First-principles data

[DFT (r2SCAN)] Ca₅VO₆ (No. 12) (remark: not the ground state): maximum spin magnetic moment on a single atom = 2.409 μ_B
[WC] Ru (R-3m): average DOS within approximately ±0.2 eV of the Fermi level = 0.865 states/eV per atom, Fermi-surface average of vF = 5.412 10⁵ m/s
[hybrid DFT (HSE06)] CaAg₂Sn (No. 59), point defect Sr_{Ca}, 1 out of 8 (remark: doubtful: it relaxed to a cell whose proportions differ from the given one's by over 8%): substitution energy E_sub = 0.05 eV
[hybrid DFT (HSE06)] WMoRu₅Co (No. 38), neutral point defect W_{Mo}, 32-atom supercell: average DOS within approximately ±0.4 eV of the Fermi level = 0.606 states/eV per atom
[BEEF-vdW] (101) Ta₄PtNi surface (No. 124), 5.9 Å thin film: E_vac − EF = 4.48 eV
[SOGGA] Chevrel-phase KMo₆S₈, point defect P_{S} (3-fold site), 1 out of 16: average DOS within approximately ±0.4 eV of the Fermi level = 0.567 states/eV per atom
[TM] Au₈Ag₃, (100)-cut slab, film thickness ~13 Å, {510}-oriented with respect to the parent cubic axes, Hg in place of the outermost Au: average DOS within approximately ±0.2 eV of the Fermi level = 0.265 states/eV per atom
[DFT (r2SCAN)] (110) Cs₂NaTiF₆ surface (No. 225), 6.2 Å thin film: E_vac − E_VBM = 2.54 eV
[DSH] MgZn₂S₃ (No. 186), neutral point defect Mgᵢ, 36-atom supercell: calculated HOMO-LUMO gap = 2.005 eV
[DFT (r2SCAN)] Mo (Im-3m): average volume per atom = 15.6 Å^3/atom [measured: volume 15.59 Å³/atom (diffraction)]
[r2SCAN+D3(BJ)] BaSiP2O8 (C2/m), Sn substituting for P, 1 in 8: substitution energy E_sub = 7.31 eV
[OFR2] Cu3Al (Pm-3n): average DOS within approximately ±0.4 eV of the Fermi level = 0.278 states/eV per atom
[DFT (LDA)] Ta₂Mo₂S₇Te (No. 156): average DOS within approximately ±0.4 eV of the Fermi level = 0.408 states/eV per atom
[DFT-PBEsol] (100) LaPd₆Te₂ surface (No. 107), 8.2 Å thin film: E_vac − EF = 4.21 eV
[hybrid DFT (HSE06)] LaYCu₂Si₂, (11-20)-cut slab, ~8 Å thick, indexed on the ordered crystal's axes, outermost Cu replaced by Au: average DOS within approximately ±0.2 eV of the Fermi level = 0.294 states/eV per atom
[HSE06+D3(BJ)] In₇GaSe₅S₃ (No. 6): calculated band gap = 1.39 eV
[DFT (r2SCAN)] Cd₃SbBr₃ (No. 6): unit-cell parameter a = 7.444 Å, length of lattice vector b = 4.735 Å, unit-cell parameter c = 7.517 Å
[DFT-PBEsol] Fr₄AuCl₃ (No. 65), neutral point defect Auᵢ, 32-atom supercell: net spin magnetic moment per cell = 1 μ_B, maximum spin magnetic moment on a single atom = 0.137 μ_B
[HISS] Rh3CuZn2 (Cmmm): calculated band gap = 0.00 eV
[hybrid DFT (HSE06)] Cu₂ZnSnSe₄ (No. 42): calculated band gap = 0.65 eV [measured: Cu2ZnSnSe4 (tetragonal (kesterite or stannite), I-4): band gap 0.95 eV (300 K, spectroscopic ellipsometry)]
[HISS] (100) Mg₂Zn₃S₅ surface (No. 44), 3.9 Å thin film: EA = 2.77 eV
[DFT-PBEsol] (010) BaPt₂AsSb surface (No. 11), 9.3 Å thin film (remark: doubtful: the cells may differ in a second way, such as a distortion that only some of them made, so their differences needn't come from the stated change): surface formation energy = 0.77 J/m²
[DFT (r2SCAN)] W₄MoSi₁₀ (No. 71), neutral point defect Mo_{W} (site 1 of 2), 30-atom supercell, referenced to the pure elements: ΔEf = -0.48 eV
[optB88-vdW] W₂MoGe₃Si₃ (No. 8), neutral point defect Vac_{Si} (next to 3 Ge, 2 Mo, 2 Si and 3 W), 27-atom supercell: average DOS within approximately ±0.4 eV of the Fermi level = 0.364 states/eV per atom
[DFT (LDA)] zincblende CdTe (No. 216), point defect Hf_{Cd}, 1 out of 16 (remark: doubtful: the moment doesn't fit the electron count, so bands are partly filled on this k-mesh): net spin magnetic moment per cell = 1.75 μ_B, maximum spin magnetic moment on a single atom = 0.670 μ_B
[hybrid DFT (HSE06)] In4Sn5 (C2/m), (010) surface, 9.6 Å film (remark: doubtful): average DOS within approximately ±0.2 eV of the Fermi level = 0.351 states/eV per atom
[MS-B86bl] La2Rh4AuAs3 (P-4m2), neutral Rh interstitial, 30-atom cell (remark: doubtful: the average over energy may be far from the value at the Fermi level itself, and can even change the other way): average DOS within approximately ±0.4 eV of the Fermi level = 0.539 states/eV per atom
[HSEsol] Hg₂Zn₃Te₅ (No. 160): calculated band gap = 0.85 eV
[SOGGA11] NiAs-type ScTe, point defect W_{Sc}, 25% W-doped: average DOS within approximately ±0.4 eV of the Fermi level = 0.780 states/eV per atom
[DFT (r2SCAN)] KS (P-62m): unit-cell parameter a = 8.508 Å, unit-cell parameter c = 5.840 Å [measured: a = 8.49, c = 5.84 Å (Na2O2 type, X-ray diffraction)]
[DFT (r2SCAN)] Ga5AlNP5 (Pm), neutral Ga vacancy (site 5 of 5), 24-atom cell: mean radial displacement of the defect's first coordination shell (positive outward) = -0.146 Å, maximum change in position of a host atom = 0.257 Å
[MS1] Ca₃Mg₇Ag₄ (No. 12), point defect Pb_{Mg} (site 4 of 4), 1 out of 21 (remark: doubtful: it includes the strain energy of another functional's geometry): substitution energy E_sub = -0.42 eV